Calculated properties

| Compound | Space group | Case | Theory | Volume [A^3/atom] | measured |
|---|---|---|---|---|---|
| In7 Pb2 | P-31m, No. 162 | - | vdW-DF-cx | 27 | - |
| Al1 O4 W1 | Cmmm, No. 65 | +2.4% biaxial strain in the (010) plane | GGA-PBEsol | 10 | unstrained Al1 O4 W1 (C2/m): volume = 9.78 Å³/atom (diffraction) |
| Cu2 Ge1 Pd3 | Cmmm, No. 65 | - | AM05 | 13 | - |
| Al3 Pd2 Sc3 Si1 | P-62m, No. 189 | - | LDA | 17 | - |
| Mg5ZnTe3Se3 | R3 | - | PET-OMat-S+D3(BJ) (machine-learned potential) | 29 | - |
| Ni2 Pt1 Zn1 | I-4m2, No. 119 | - | HSE | 13 | - |
| A15 Mo3Sn | Pm-3n | - | MACE-MPA-0 (machine-learned potential) | 17 | - |
| Mo2 Ta1 V1 W4 | P-4m2, No. 115 | - | PET-MAD-S 1.6 (machine-learned potential) | 16 | - |